Computed values

According to r2SCAN+rVV10, orthorhombic gallium(I) tetrachloroaluminate (Pnna, orthorhombic) has a magnetization M of 0.00 μB per atom.
At the r2SCAN+rVV10, against HSE06's band edges level, an iron interstitial (Fe_i) in rhombohedral aluminum monosulfide (R3m, rhombohedral) shows a donor ionization energy of 1.34 eV, an acceptor ionization energy ΔEA from the valence band edge of 1.83 eV and an energy separation between the deepest defect level and the nearest band edge of 0.87 eV.
At the r²SCAN level, a neutral vacant oxygen site (Va_O) in rhombohedral Ba4 Co1 O12 Re2 (R-3m, rhombohedral) (O-rich) shows a defect formation enthalpy ΔHf of 3.80 eV.
According to r²SCAN, Sm3Cu6Sn5 (Immm) has a mean atomic volume of 19.7 Å³ per atom.
According to r²SCAN, orthorhombic Al1 Co2 Sc2 (Immm, orthorhombic) has a Wulff shape elongation of 1.04, a flatness of the equilibrium crystal habit of 1.22, a proportion of the equilibrium particle surface occupied by the dominant facet type of 42 %, an area-averaged γ of the equilibrium crystal shape (ECS) of 1.70 J/m2, an E_f of a 5 nm nanoparticle of -0.156 eV per atom and a sphericity of the equilibrium crystal shape of 0.95.
At the r²SCAN level, the (11-21) face of hexagonal Pd2As shows a surface energy σ of 0.73 J/m2.
In experiments on SrCoO3 (Pm-3m), the density is 5.605 g/cm³ (perovskite, from unit-cell volume). At the r²SCAN level, cubic perovskite strontium cobaltite (Pm-3m, cubic) shows a mass density of 5.88 g cm⁻³, an energy above the convex hull of competing phases of 95 meV atom⁻¹, a crystal binding energy relative to isolated atoms of 4.95 eV per atom and a D(EF) of 0.52 per eV per atom.
As measured, Ca2PbO4 (Pbam) has an optical gap of 2.94 eV (from a Tauc plot, at an unstated temperature, by diffuse reflectance, on a powder). At the HSE06 level, orthorhombic calcium plumbate (Pbam, orthorhombic) shows a computed VBM–CBM gap of 2.78 eV.
In the lab, Ba1 Li1 Sb1 (P63/mmc) shows a volume of 31.22 Å³/atom (293 K, diffraction). At the r²SCAN level, orthorhombic Ba1 Li1 Sb1 (Pnma, orthorhombic) shows a mean atomic volume of 31.0 Å³ per atom.
At the r²SCAN level, cubic Au1 Pd6 Zn1 (Fm-3m, cubic) shows a modulus of rigidity of 49 GPa and a tensile modulus of 134 GPa.
At the r²SCAN level, HfTa2B2 (Immm) shows a mean atomic volume of 14.6 Å³ per atom.
At the r2SCAN+rVV10 level, orthorhombic silver(II) fluoride (Pbcn, orthorhombic) shows a modulus of rigidity of 20 GPa and a tensile modulus of 53 GPa.
According to r²SCAN, cubic Co4 Gd3 Ge4 (I-43m, cubic) has a mass density of 8.67 g cm⁻³, an energy above the convex hull of competing phases of 41 meV atom⁻¹, a crystal binding energy relative to isolated atoms of 4.76 eV per atom and a D(EF) of 0.43 per eV per atom.
According to r2SCAN+rVV10, tetragonal Cu2 Hg1 Si1 Te4 (I-4, tetragonal) (face: (0 0 1)) (remark: with most of the surface rearranged) has an area-averaged γ of the equilibrium crystal shape (ECS) of 0.47 J/m2, a flatness of the equilibrium crystal habit of 1, a Wulff shape elongation of 1.07 and an E_f of a 5 nm nanoparticle of -0.004 eV per atom.
According to the study of doping limits (r2SCAN, against HSE06's band edges), langasite-type BTGS has an n-type doping limit (E_CBM − EF) of 0.66 eV and a p-type doping limit relative to the valence band maximum of 1.73 eV.
At the r²SCAN level, tetragonal B7 C32 Cu8 N32 Pt1 (P-42m, tetragonal) shows a bulk elastic modulus of 56 GPa.
According to r²SCAN, hexagonal Cd3 Rh2 Ti3 (P-62m, hexagonal) has a modulus of rigidity of 49 GPa and a tensile modulus of 132 GPa.
According to r2SCAN+rVV10, Y12Ni6Pb (Im-3) (remark: the magnetic order is undecided) has a magnetization M of 0.09 μB per atom.
At the r2SCAN+U+rVV10 level, trirutile magnesium bismuthate shows a magnetization M of 0.00 μB per atom.
According to TDDFT on the F centre (PBE0, in an embedded cluster), tetragonal Cl4 Mg1 Rb2 (I4/mmm, tetragonal) has a mean F-center absorption energy (TDDFT) of 2.67 eV, a lowest F-center absorption energy (TDDFT) of 2.48 eV and an energy splitting ΔE of the F center's optical absorption band in TDDFT of 0.29 eV.
According to r2SCAN+rVV10, BaCuBr3 (Pnma) has an enthalpy of formation of -1.60 eV per atom.
According to r2SCAN+rVV10, monoclinic Si1 Te5 Y5 (C2/m, monoclinic) has a bulk elastic modulus of 54 GPa.
At the HSE06+TS (on r2SCAN+rVV10's structures) level, ZnMoTeO6 (P21212) (scheme: MBD-FI, parts: layers) shows a HSE06 exfoliation energy E_exf with TS dispersion correction of 31.3 meV Å⁻².
At the r²SCAN level, ScMn2B2 (I4/mmm) shows a max. atomic moment of 2.47 Bohr magnetons, a Js of 0.00 T, an abs(P(EF)) of 0.00 % and an energy gain of the FM state over the most stable alternative spin configuration of -186 meV per magnetic atom.